formula	symmetry	system	functional	remark	computed bandgap energy [eV]	experimental value
rock-salt SnSb	Fm-3m	+1% biaxial strain in the (001) plane	PBEsol	-	0.00	unstrained SnSb (phase not stated): band gap = 0 eV (a metal, no gap)
Pb3ZrTi2O9	P4mm	+2.25% biaxial strain in the (001) plane	B3LYP	-	3.34	-
C4 Hf1 Si3	P3m1, #156	-	HSEsol	-	1.58	-
CSi2N4	P21/m	+2% uniaxial strain along [010], other dimensions held	RPBE	-	1.78	-
Hf3 S1 Se4 Te1	Cm, #8	-	HSE06	-	0.77	-
W2PtAl5	P4/mmm	-	LDA	-	0.00	-
disilicon dinitride oxide	Cmc2_1, #36	+1% biaxial strain in the (001) plane	GW (G0W0 from PBE)	-	6.82	-
Mo1 S2 Se2 W1	P3m1, #156	-	PBE+D3(BJ)	-	0.73	Mo1 S2 Se2 W1 (alloy, P63/mmc): optical gap = 1.74 eV (nanostructure, UV-Vis absorbance)
In2Cu	P-3m1	-	MS2	-	0.00	-
magnesium germanium nitride	P3m1, #156	+0.8% uniaxial strain along [0001]	HSE06	-	1.20	MgGeN2 (Pna21): band gap = 4.28 eV (film, optical transmittance)
TaNbMo2P4	Amm2	+3% biaxial strain in the (001) plane, other dimensions held	r²SCAN	-	0.00	-
TiSiN	I41md	+0.8% biaxial strain in the (001) plane	PBE	-	0.00	-
Cd1 Mg1 O6 Zn4	Cm, #8	+1.8% shear strain between [001] and [010]	PBEsol	-	0.73	-
Hf1 O8 Ti3	C2/m, #12	+2.4% biaxial strain in the (001) plane	HSE06	-	3.30	-
C7 Sn1	Cm, #8	-	r²SCAN	-	0.00	-
L11 NiCu	R-3m, #166	at 1.5 GPa	r²SCAN	-	0.00	-
hexagonal lithium phosphide	-	-	HSE06@PBE	-	1.30	-
kesterite CZTS	-	-	AM05	-	0.21	-
Ga1 Mg2 P4 V1	I-4, #82	-1% biaxial strain in the (100) plane	optB88-vdW	-	0.00	-
In3Ga2AlP6	Cm	-	HSE03	-	1.78	-
Ga2 Mg1 O6 Si1	P-6m2, #187	at 3 GPa	HSE03	-	1.77	-
ZnTe	P63mc	-	r²SCAN	-	1.79	ZnTe (F-43m): band gap = 2.39 eV (2 K)
TiCl2	P-3m1	at 0.5 GPa	optB88-vdW	-	0.00	-
Cd1 O6 Sc2 Sn1	P-6m2, #187	at 3 GPa	r²SCAN	-	0.00	-
K1 Li1 N2 Sn1	P-4m2, #115	+0.5% biaxial strain in the (100) plane	GW (G0W0 from PBEsol)	-	1.25	-
Nb1 Ti5	Pmmm, #47	-1.2% biaxial strain in the (010) plane	PBE	-	0.00	-
Pb2 S1 Se1	R-3m, #166	at 1.5 GPa	LDA	doubtful: the gap is so narrow that the bands may be crossed or inverted	0.08	PbS0.5Se0.5 (alloy, Fm-3m) at ambient pressure: band gap = 0.33 eV (300 K)
Hf1 Se1 Te1	P3m1, #156	-	PBEsol	-	0.00	-
Br1 I1 Rb2	P4/mmm, #123	-	BLYP	-	3.86	-
ScNbO4	P-4m2	-	PBEsol0	-	4.04	ScNbO4 (monoclinic wolframite-type, P2/c): band gap = 4.8 eV (powder, UV-vis diffuse reflectance)
B3 Ga2 In1 N6	P3m1, #156	-	HSE06@PBE	-	1.69	-
Hf1 N6 Si4 Zr1	P3m1, #156	-	HSE06	-	0.00	-